First-principles data

compound  symmetry  functional  net magnetization [μB/atom]  lab value
HfTiSbSe6  P2/m  r²SCAN+rVV10  0.0  -
orthorhombic MgHfPt$_2$Sb$_2$  Pmn2$_1$, #31  r²SCAN+rVV10  0.0  -
L10 FePt  P4/mmm  DFT (r2SCAN)  1.8  net moment 1.7 μB/atom
monoclinic Na$_2$Ga$_2$Te$_3$  C2/m, #12  DFT (r2SCAN)  0.0  -